Calculated properties

Compound, Space group, System, Functional, V/N [Å^3/atom], experiment
zinc-blende SnC, F-43m, -, PET-OMAD-S (machine-learned potential), 15.9, -
Ga3AlN3P, "R3m, No. 160", -, DFT (PBEsol), 13.1, -
MnSn, "P213, No. 198", -, PET-OMat-S (machine-learned potential), 18.1, -
SrNiP, P-6m2, -, HISS, 19.6, -
BN, F-43m, +2.4% uniaxial strain along [001], AM05, 6.0, unstrained BN (F-43m): volume = 5.91 Å³/atom (diffraction)
Cu3Ti-type Cu3Sn, -, -, BEEF-vdW, 15.0, volume = 14.05 Å³/atom (diffraction)
Pb5SSeTe3, "R3m, No. 160", -, MS1, 31.5, -
Ti4TaMo3Al2, "P4mm, No. 99", -, MACE-MPA-0 (machine-learned potential), 16.4, -
Hg4Zn2S3Se3, P3m1, -0.75% biaxial strain in the (0001) plane, Stillinger-Weber (force field), 24.5, -
Nb4CuAgAl6, "C2/m, No. 12", -, MACE-MPA-0 (machine-learned potential), 16.0, -
Mo2PtRh, "P4/mmm, No. 123", -, BEEF-vdW, 15.2, -
VRhGe, "F-43m, No. 216", -, DFT (LDA), 15.3, -
NaCsTe, "F-43m, No. 216", -, SevenNet-0 (machine-learned potential), 47.6, -
HfSnS4, "I-4, No. 82", -, PET-OMat-S (machine-learned potential), 31.3, -
Ba2AsTaO6, "Fm-3m, No. 225", -, OFR2, 14.1, -
Ru2NiCu, "R-3m, No. 166", -, hybrid DFT (HSE06), 12.4, -
Zr3Ti3C4, "C2, No. 5", -, optPBE-vdW, 13.9, -
Sn2PtSeS5, "Cm, No. 8", -, rVV10, 23.1, -
CaLaPt, "Cmcm, No. 63", -, hybrid DFT (HSE06), 31.7, -
Zn4SSe2Te, "I-42m, No. 121", -1% uniaxial strain along [001], r2SCAN+rVV10+SOC, 22.9, -
MoO3, "Pnna, No. 52", -, PET-MAD-S 1.6 (machine-learned potential), 13.7, MoO3 (Pnma): volume = 12.69 Å³/atom (diffraction)
Co5Al4Si, "P4/mmm, No. 123", -, DFT (PBEsol), 11.1, -
Hf3Al2B4, R32, -0.8% uniaxial strain along [1-100], HISS, 12.2, -
CoAg4Sn, C2/m, -, DFT (r2SCAN), 17.4, -
LuLiSTe, "R-3m, No. 166", -, DFT (LDA), 22.6, -
LaCo2B2, I4/mmm, -, CHGNet 0.3.0 (machine-learned potential), 13.0, -
InGaAlP3, "Cc, No. 9", -, DFT (r2SCAN), 22.0, -
Au2Cu2Sn, I4mm, -, DFT (LDA), 15.7, -
In4N3Sb, "R3m, No. 160", -, PET-OMat-S (machine-learned potential), 19.9, -
LaZnSi, "Pmmm, No. 47", -, DFT (r2SCAN), 22.5, -
GeSi5, "P3m1, No. 156", -0.75% biaxial strain in the (0001) plane, Tersoff (force field), 20.2, -
Cd2ZnSe3, "Cc, No. 9", -, hybrid DFT (HSE06), 26.9, -